First-principles data

compound & symmetry & case & theory & theoretical energy gap [eV] & experiment \\
\hline
Mg2Sn2SSe3 & Pmm2 & - & DFT-HSE06 & 1.06 & - \\
GaB4P4Sb & I-4, tetragonal & - & MS-B86bl & 1.29 & - \\
Ba2Rh2Si3Ge3 & C2 & -2.25% uniaxial strain along [001] & BEEF-vdW & 0.00 & - \\
AlPd2Mg2 & Immm, orthorhombic & uniaxial [001] strain of +0.5% & DFT-PBEsol & 0.00 & - \\
zinc-blende BeS & F-43m & +1.5% biaxial strain in the (001) plane & MS-PBEl & 3.50 & unstrained BeS (F-43m): band gap = 5.5 eV \\
PbSr3Se4 & P4/mmm, tetragonal & - & DFT-HSE06 & 1.76 & - \\
orthorhombic OsB2 & - & - & DFT (LDA) & 0.00 & band gap = 0 eV (a metal, no gap) \\
Ge7STe6 & R-3m, rhombohedral & - & r2SCAN+SOC & 0.00 & - \\